Calculated properties

PBE+U gives LiCa₂V₃O₉ in C2 a largest spin moment on one atom of 1.000 μB.
r2SCAN gives Th3Si2 in P4/mbm (-1% biaxial strain in the (100) plane) a lattice constant c of 4.127 Å, a density of 9.841 g/cm³, a mean distance to the nearest neighbour of 2.859 Å, a shortest distance from Th to its first shell of neighbours of 3.087 Å, a longest distance from Th to its first shell of neighbours of 3.556 Å and a strain normal to the (100) plane of 0.693 %. In the lab, unstrained Th3Si2 (P4/mbm) shows a density of 9.79 g/cm³ (X-ray). In the lab, unstrained Th3Si2 (tetragonal, P4/mbm) shows a = 7.835, c = 4.154 Å.
PBEsol gives Ti2SiGe in Pmmm (at 5 GPa) (remark: doubtful) a density of states at the Fermi level of 0.510 states/eV per atom.
LDA predicts that Sn₂Ga₂Te₅ in P3̄m1 (in the Ge₂Ga₂Te₅ lattice) (remark: doubtful) has a density of states at the Fermi level of 0.473 states/eV per atom.
rSCAN gives MgCd₃Cu₂O₆ in P3m1 (-0.8% equibiaxial strain in (0001)) a density of states within about 0.4 eV of the Fermi level of 0.284 states/eV per atom.
PBE predicts that InAl5 in P2/m (+2.4% uniaxial strain along [001]) has a longest distance from In to its first shell of neighbours of 3.114 Å and a mean transverse strain of -0.398 %.
PBE gives Ba₂Ta₂O₇ in Fd3̄m (remark: doubtful) a hole mass (harmonic mean over directions) of 1.125 m_e.
vdW-DF-C09 gives gray antimony (Sb) a volume of 30.5 Å³/atom. When it is measured, the volume is 30.21 Å³/atom (299 K, diffraction).
PBE predicts that Sr₂RuNbO₆ in P4/mmm has a lattice constant a of 4.027 Å, a lattice constant c of 7.960 Å, a density of 5.983 g/cm³ and a mean distance to the nearest neighbour of 2.134 Å.
MACE-MPA-0 (machine-learned potential) gives hexagonal HfB₂ a lowest optical phonon at the zone centre (negative if imaginary) of 363.6 cm⁻¹.
r2SCAN gives YSc₃InN₅ in R3m a static dielectric constant of 48.2.
GFN1-xTB (tight binding) predicts that zincblende InP in F4̄3m (-2% equibiaxial strain in (001)) (remark: without LO-TO splitting) has a highest zone-center phonon of 344 cm-1. Experiment gives unstrained InP (zinc blende, F-43m) a highest zone-centre phonon of 305 cm⁻¹ (single crystal, 300 K, Raman scattering).
WC predicts that HgI in P6₃mc (remark: doubtful: it includes the strain energy of another functional's geometry) has an energy relative to the I4/mmm structure of 266.4 meV/atom.
SevenNet-0 (machine-learned potential) predicts that MgGe₂ZnO₄ in P3m1 has a formation energy of -1.43 eV/atom.
PBEsol predicts that MgCo₄O₈ in R3m has a lattice constant a of 5.603 Å, a lattice constant c of 14.26 Å, a density of 4.987 g/cm³ and a mean distance to the nearest neighbour of 1.851 Å.
LDA gives CoFe₂Ni in P4mm a magnetic moment of 1.82 μB/atom.